In experiments on Ge3N4 (Fd-3m), a = 8.213 Å (γ, spinel). With PBE+D3, we obtain for gamma-Ge3N4 [Fd-3m] a unit-cell edge length a of 8.257 Å.
When CeS (Fm-3m) is measured, a = 5.77 Å (NaCl type). Calculations on CeS [Fm-3m] with revPBE+D3 yield a unit-cell edge length a of 5.589 Å.
Calculations on FeB-type YPt [Pnma] with r2SCAN0 yield a unit-cell edge length a of 7.006 Å, a b-axis length of 4.521 Å and a c lattice constant of 5.541 Å.
Measurements on ZnSb (Pbca) find a = 6.218, b = 7.741, c = 8.115 Å (diffraction, on the paper's own axes). With r2SCAN0, we obtain for orthorhombic ZnSb a unit-cell edge length a of 6.182 Å, a b-axis length of 7.736 Å and a c lattice constant of 8.132 Å.
In experiments on NbIr (P4/mmm), a = 2.848, c = 3.863 Å (diffraction). With rev-vdW-DF2, we obtain for CuAu-type NbIr a unit-cell edge length a of 2.859 Å and a c lattice constant of 3.876 Å.
In experiments on Zr5Si3 (P63/mcm), a = 7.87, c = 5.547 Å (impurity-stabilised (C, N, B or O)). With HSE06+D3, we obtain for Mn5Si3-type Zr5Si3 a unit-cell edge length a of 7.860 Å and a c lattice constant of 5.449 Å.
As measured, ThC (Fm-3m) has a = 5.325 Å (NaCl type). With PBE, we obtain for rock-salt ThC a unit-cell edge length a of 5.351 Å.
Experimentally, LaAuSb2 (P4/nmm) has a = 4.434, c = 10.472 Å (tetragonal ZrCuSi2 type, powder XRD). Calculations on LaAuSb2 (lanthanum gold antimonide) [P4/nmm] with LAK yield a unit-cell edge length a of 4.538 Å and a c lattice constant of 10.897 Å.
In experiments on Be3Mn4Si3O12S (P-43n), a = 8.29 Å (helvite). Calculations on helvine (Be3Mn4Si3O12S) with LDA yield a unit-cell edge length a of 8.116 Å.
Calculations on double perovskite Ca2InNbO6 with r2SCAN+rVV10 yield a unit-cell edge length a of 5.495 Å, a b-axis length of 5.710 Å, a c lattice constant of 9.630 Å and a lattice parameter β of 124.97 deg.
Experiment gives Cu2MgSiS4 (Pmn21) a = 7.563, b = 6.448, c = 6.179 Å (single crystal, single-crystal X-ray diffraction, on the paper's own axes). With r2SCAN, we obtain for Cu2MgSiS4 [Pmn2_1] a unit-cell edge length a of 7.543 Å, a b-axis length of 6.406 Å and a c lattice constant of 6.170 Å.
When CaAl4O7 (C2/c) is measured, a = 12.894, b = 8.89, c = 5.449 Å (powder, X-ray diffraction, on the paper's own axes). Calculations on grossite (CaAl4O7) with r2SCAN+rVV10 yield a unit-cell edge length a of 12.818 Å, a b-axis length of 8.855 Å, a c lattice constant of 5.438 Å and a lattice parameter β of 106.47 deg.
In the lab, Ba (Im-3m) shows a = 5.01 Å (bcc, 298 K). Calculations on Ba [Im-3m] with B3LYP yield a unit-cell edge length a of 5.154 Å.
In the lab, Dy2S3 (Pnma) shows a = 10.624, b = 3.866, c = 10.444 Å (X-ray diffraction, on the paper's own axes). With LAK, we obtain for Dy2S3 [Pnma] a unit-cell edge length a of 7.406 Å, a b-axis length of 3.903 Å and a c lattice constant of 15.338 Å.
Experimentally, PrH2 (Fm-3m) has a = 5.518 Å (β (fluorite), 300 K). Calculations on cubic PrH2 with revPBE+D3 yield a unit-cell edge length a of 5.493 Å.
Experimentally, TiH2 (Fm-3m) has a = 4.454 Å (CaF2 type). With revTPSS, we obtain for cubic TiH2 a unit-cell edge length a of 4.405 Å.